LiV2O4 (space group P21/m), -1.5% uniaxial strain along [001] by PBE+rVV10L -> total magnetic moment per atom 0.43 μB/atom
Pd1 Si1 W1 (space group Pnma), biaxial ε_∥ = +2%, (001) plane by DFT-PBE -> lattice parameter a 6.650 Å, lattice parameter b 3.712 Å, c 7.319 Å, crystal density 11.70 g/cm³, mean nearest-neighbour distance 2.433 Å, min. W–1NN distance 2.601 Å
Ga4 In4 S1 Se7 (space group P3m1), biaxial ε_∥ = -0.75%, (0001) plane by PBEsol+D3 -> electron effective mass 0.12 m0
niningerite (magnesium monosulfide), biaxial ε_∥ = +1.5%, (111) plane by DFT-PBE -> electron effective mass 0.35 m0
seifertite (silicon(IV) oxide) by HSEsol -> computed lowest direct bandgap 7.655 eV; vs measured: SiO2 (P42/mnm): optical gap = 8.75 eV (single crystal, 290 K, optical absorption threshold)
As1 In2 Sb1 (space group P-4m2) by DFT-PBE -> ΔE_f -0.16 eV per atom
tungsten sulfide selenide (WSeS), 2D sheet, uniaxial Δa/a_0 = +2.25% at fixed transverse dimensions, with a the shortest lattice vector by HSE06@PBE -> computed lowest direct bandgap 2.011 eV
Hf1 S4 Zr1, 2D sheet by DFT (r2SCAN) (remark: doubtful) -> electron effective mass 0.53 m0
F9 K3 Li2 V1 (space group Amm2) by PBE+U -> total magnetic moment per atom 0.07 μB/atom
Al1 Ga1 O6 Sc2 (space group P-6m2) by SCAN (remark: doubtful: it includes the strain energy of another functional's geometry) -> ΔE_f -3.33 eV per atom
Zn2SiGeP4 (space group Pc), +3.6% biaxial strain in the (010) plane by mBJ -> computed E_g 1.50 eV
Al1 S8 V4 (space group F-43m), applied [001]–[110] shear of +3.38% by DFT-PBE -> total magnetic moment per atom 0.38 μB/atom